Within DFT-r2SCAN, NiY2BaO5 (110) (No. 71) (another cut) (remark: may be polar) is found to have a surface energy of 1.77 J/m2.
Pt6B (C2/c) was studied in DFT-r2SCAN, where its bulk modulus equals 248 GPa.
PbSb2Te4 (R-3m) was studied in DFT-HSE06, where its calculated least direct gap equals 0.62 eV and its calculated band gap with spin-orbit coupling equals 0.10 eV.
Within band alignment in G0W0 (on r²SCAN's bands), AlNaTe2 (101) (No. 122) (against: water) is found to have an ionisation energy by G0W0 of 6.68 eV, an electron affinity by G0W0 of 2.91 eV, a margin for making hydrogen at pH 7 by G0W0 of 1.12 eV, a margin for making oxygen at pH 7 by G0W0 of 1.42 eV and a limiting margin for splitting neutral water by G0W0 at the most stable face of 1.12 eV.
Bi2MgTiO6 (R3) was studied in DFT-r2SCAN, where its bulk modulus equals 99 GPa.
ZnHg2Te3 (No. 44) was studied in r²SCAN+rVV10, where its energy of formation equals -0.28 eV/atom.
NiMgSi2O6 (No. 15) was studied in r²SCAN+U, where its bulk modulus equals 130 GPa.
Within r²SCAN+rVV10, LuBiB2O6 (01-12) (No. 148) is found to have a surface energy of 0.98 J/m2.
Interstitial C in MgHg2Se2S (Cmc21) was studied in DFT-r2SCAN, where its volume that one added C atom takes up equals 19.4 Å³ and its change of the cell's net moment with one C atom added equals 1.88 μB.
Ti4C2O (No. 12) was studied in DFT-r2SCAN, where its net moment equals 0.00 μB/atom.
Experimentally, Ca5Sb3 (P63/mcm) has a volume of 31.02 Å³/atom (diffraction). Within r²SCAN+rVV10, Ca5Sb3 (No. 193) is found to have a volume of 30.5 Å³/atom.
Ni5GeSe2 (No. 139) was studied in DFT-r2SCAN, where its density equals 7.32 g/cm³, its energy above competing phases equals -31 meV/atom, its cohesive energy equals 4.35 eV/atom and its states at Fermi level equals 0.44 per eV per atom.